First-principles data

r²SCAN+rVV10 run on tetragonal lithium yttrium fluoride finished: shear modulus (isotropic average) = 33.1 GPa, aggregate Young's modulus = 88.5 GPa, Poisson's ratio (polycrystalline average) = 0.337, elastic constant C11 = 129 GPa, elastic constant C12 = 60.5 GPa, elastic constant C13 = 67.8 GPa [expt.: shear modulus 32 GPa, Young's modulus 75 GPa (tetragonal, single crystal, 300 K), Poisson's ratio 0.33 (laser rod material), C11 121 GPa (tetragonal, single crystal, 298 K), C12 60.9 GPa (tetragonal, single crystal, 298 K), C13 52.6 GPa (single crystal)]
rev-vdW-DF2 run on monoclinic HfO2 in P21/c finished: cell volume per atom = 11.6 Å^3/atom [expt.: volume 11.53 Å³/atom (diffraction)]
r2SCAN run on SiS2-type beryllium dibromide finished: cell volume per atom = 28.7 Å^3/atom [expt.: volume 26.77 Å³/atom (diffraction)]
r2SCAN run on Ba2YCu3O7 in Pmmm finished: bulk modulus B = 126 GPa [expt.: bulk modulus 103 GPa (oxygen-deficient O7-δ, high-pressure X-ray diffraction)]
HSEsol run on BaAl4Se7 in Pc finished: cell volume per atom = 25.9 Å^3/atom [expt.: volume 25.32 Å³/atom (93 K, diffraction)]
optB88-vdW run on bismuth tellurium chloride (BiTeCl) in P63mc finished: E_form = -0.69 eV atom⁻¹ [expt.: formation enthalpy -165 kJ/mol (give or take 0.023, at 298 K, from vapour pressures)]
r2SCAN run on LiAlSi2O6 in C2/c finished: elastic constant C33 = 287 GPa, elastic constant C44 = 104 GPa, elastic constant C66 = 83.4 GPa
B3LYP run on rock-salt europium monoselenide finished: cell volume per atom = 31.2 Å^3/atom [expt.: volume 29.66 Å³/atom (diffraction)]
r²SCAN0 run on β-gallium mononitride finished: E_form = -0.70 eV atom⁻¹ [expt.: GaN (P63mc): formation enthalpy -37.7 kcal/mol, or -0.817 eV/atom (N2 equilibrium pressure)]
r²SCAN0 run on potassium hexafluoroyttrate (K3YF6) in P21/c finished: calculated minimum direct energy gap = 10.08 eV
PBEsol, harmonic, on the crystal relaxed again in that run on NiWO4 in P2/c finished: NAC-corrected ω_max at Γ = 823 cm-1
r2SCAN run on La3S4 in I-43d finished: shear modulus (isotropic average) = 26.3 GPa, aggregate Young's modulus = 70.9 GPa, Poisson's ratio (polycrystalline average) = 0.350, elastic constant C12 = 63.3 GPa, elastic constant C13 = 63.3 GPa, elastic constant C44 = 28.3 GPa
revPBE+D3 run on P2Se5 in P21/c finished: E_form = 0.05 eV atom⁻¹
PBEsol run on beta-FeB in Pnma finished: E_form = -0.44 eV atom⁻¹ [expt.: formation enthalpy -71.2 kJ/mol (powder, 298 K)]
vdW-DF3-opt2 run on sulvanite Cu3VS4 finished: E_form = -0.63 eV atom⁻¹
QSGW with the vertex run on NaGe3P3 in Pmc21, on the r2SCAN structure finished: calculated band gap Eg = 2.10 eV [expt.: optical gap 2.06 eV (at an unstated temperature, by diffuse reflectance)]
B3LYP run on shandite-type Co3Sn2S2 finished: magnetic moment per atom = 0.43 μ_B/atom [expt.: saturation moment per atom 0.1412 μB (single crystal, 50 K, saturation magnetisation from M-H loop)]
PBEsol run on Dy4GaSbS9 in Aea2 finished: cell volume per atom = 21.0 Å^3/atom [expt.: volume 21.73 Å³/atom (293 K, diffraction)]
r²SCAN+D3 run on Zn2MoO4(TeO3) in P21 (remark: D3 may have made this false) finished: calculated band gap Eg = 3.76 eV
revPBE run on tricobalt tetraoxide (Co3O4) in Fd-3m (remark: the highest polar mode's) finished: TO phonon frequency at Γ = 571 cm-1
BLYP run on alunite (KAl3(SO4)2(OH)6) finished: calculated band gap Eg = 5.34 eV
BLYP run on Ni3V2O8 in Cmce finished: Ni spin magnetic moment ms = 1.50 Bohr magnetons [expt.: ordered moment 2.28 μB (single crystal, for Ni, 0.1 K, single-crystal neutron diffraction)]
B3LYP run on terbium indate (TbInO3) in P63cm finished: cell volume per atom = 14.5 Å^3/atom [expt.: volume 14.14 Å³/atom (273 K, diffraction)]
revTPSS run on cubic Laves phase HfCo2 finished: unit cell dimension a = 6.792 Å [expt.: a = 6.898 Å (diffraction)]
rVV10 run on B2 YIr in Pm-3m finished: Ir spin magnetic moment ms = 0.00 Bohr magnetons
PBE+D3 run on TaPt3 in P21/m finished: cell volume per atom = 15.5 Å^3/atom [expt.: volume 15.35 Å³/atom (diffraction)]
r²SCANh run on chalcopyrite MgSiP2 in I-42d finished: E_form = -0.54 eV atom⁻¹
r²SCAN+D4 run on TlHgCl3 in Pnma finished: cell volume per atom = 28.0 Å^3/atom
r²SCANh run on Cd4As2Br3 in Pa-3 finished: E_form = -0.67 eV atom⁻¹
optB86b-vdW run on CsCuZrS3 in Cmcm finished: E_form = -1.39 eV atom⁻¹
r²SCAN with independent particles and HSE06's gap, where absorption reaches 1 per μm run on cristobalite-like boron orthophosphate, on the r2SCAN structure (remark: by direct transitions alone, 0.97 eV above the indirect gap) finished: calculated optical (excitonic) gap = 10.48 eV
HSEsol run on K2Si4O9 in P63/m finished: cell volume per atom = 11.8 Å^3/atom [expt.: volume 12.00 Å³/atom (diffraction)]